- C10H6N4O4 in Fmmm: rVV10 volume 9.6 Å³ per atom [experiment: volume = 9.86 Å³/atom (293 K, diffraction)]
- rhombohedral Zr6NO in R-3, #148: DFT-HSE06 volume 18.0 Å³ per atom